Computed values

orthorhombic RhCo$_{11}$ in #25, 5 GPa
functional: DFT (PBEsol)
density of states within about 0.4 eV of the Fermi level: 1.073 states/eV per atom
spin polarisation near the Fermi level: -29.79 %
largest spin moment on one atom: 1.639 μB

monoclinic Ga$_4$PAsSb$_2$ in #8, (001) in-plane biaxial strain of -1.6%
functional: SevenNet-0 (machine-learned potential)
volume: 25.3 Å³/atom

Pb2ZrSnO6 in Pmm2
functional: DFT (PBE)
calculated band gap: 2.20 eV

trigonal GaGe$_2$SbTe$_5$ in #156, (0001) in-plane biaxial strain of -0.75%
functional: DFT (PBE)
density of states within about 0.2 eV of the Fermi level: 0.312 states/eV per atom

HfV2TiSi8 in Cm, on the lattice of HfZr2TiSi8
functional: DFT (PBEsol)
density of states within about 0.4 eV of the Fermi level: 0.535 states/eV per atom

ε-InSe
functional: PBE+D3(BJ)
remark: without LO-TO splitting
highest zone-center phonon frequency: 225 cm-1
measured: highest zone-centre phonon = 226 cm⁻¹ (Raman scattering)

orthorhombic RhIrO$_4$ in #65
functional: PET-OMAD-S (machine-learned potential)
volume: 10.4 Å³/atom

PdTe2 in P-3m1
functional: DFT (PBEsol)
lattice constant a: 4.034 Å
lattice constant c: 5.086 Å
density: 8.376 g/cm³
mean distance to the nearest neighbour: 2.697 Å
shortest distance from Te to its first shell of neighbours: 2.697 Å
longest distance from Te to its first shell of neighbours: 2.697 Å
measured: a = 4.037, c = 5.126 Å (Cd(OH)2 type, 293 K, X-ray powder diffraction), density = 8.3 g/cm³ (Cd(OH)2 (C6) type, single crystal, X-ray density)